ferberite (FeWO4): theory against experiment

### Formation energy
| source | value | notes |
|---|---|---|
| r2SCAN0 | -2.191 eV/atom | calculated |
| r2SCAN+U | -2.041 eV/atom | calculated |
| LDA | -2.024 eV/atom | calculated |
| LAK | -2.157 eV/atom | calculated |
| r2SCAN+rVV10 | -2.085 eV/atom | calculated |
| rev-vdW-DF2 | -1.918 eV/atom | calculated |
| GGA-PBEsol | -1.811 eV/atom | calculated |
| r2SCANh | -2.103 eV/atom | calculated |
| r2SCAN+rVV10, corrected for spin-orbit coupling | -2.075 eV/atom | calculated |
| PBE0 | -2.017 eV/atom | calculated |
| PBE+U | -2.042 eV/atom | calculated |
| r²SCAN | -2.046 eV/atom | calculated |
| HSE | -2.005 eV/atom | calculated |
| r2SCAN+D4 | -2.089 eV/atom | calculated |
| measured | -274.1 kcal/mol, or -1.981 eV/atom | formation enthalpy, 298 K |
| measured | -1155 kJ/mol, or -1.9951 eV/atom | formation enthalpy, 298 K |
| measured | -1190 kJ/mol, or -2.0556 eV/atom | formation enthalpy, 298 K |
| measured | -1155 kJ/mol, or -1.995 eV/atom | formation enthalpy, powder, 298.15 K |

### Volume
| source | value | notes |
|---|---|---|
| MS2 | 10.04 Å³/atom | calculated |
| BEEF-vdW | 11.45 Å³/atom | calculated |
| r²SCAN | 10.99 Å³/atom | calculated |
| LDA | 10.32 Å³/atom | calculated |
| AM05 | 10.79 Å³/atom | calculated |
| optB86b-vdW | 10.95 Å³/atom | calculated |
| GGA-PBE | 11.23 Å³/atom | calculated |
| WC | 10.82 Å³/atom | calculated |
| r2SCAN+U+rVV10 | 11.15 Å³/atom | calculated |
| r2SCAN+rVV10 | 10.89 Å³/atom | calculated |
| r2SCANh | 11.08 Å³/atom | calculated |
| BLYP | 11.64 Å³/atom | calculated |
| GGA-PBEsol | 10.8 Å³/atom | calculated |
| vdW-DF-cx | 10.83 Å³/atom | calculated |
| measured | 11.25 Å³/atom | diffraction |
| measured | 11.26 Å³/atom | diffraction |
| measured | 11.13 Å³/atom | diffraction |

### Density
| source | value | notes |
|---|---|---|
| r2SCAN+U | 7.46 g/cm³ | calculated |
| GGA-PBEsol | 7.776 g/cm³ | calculated |
| r2SCAN+U+rVV10 | 7.54 g/cm³ | calculated |
| GGA-PBE | 7.48 g/cm³ | calculated |
| r²SCAN | 7.646 g/cm³ | calculated |
| HSE | 7.52 g/cm³ | calculated |
| r2SCAN+rVV10 | 7.7 g/cm³ | calculated |
| measured | 7.51 g/cm³ | ferberite |
| measured | 7.6 g/cm³ | ferberite |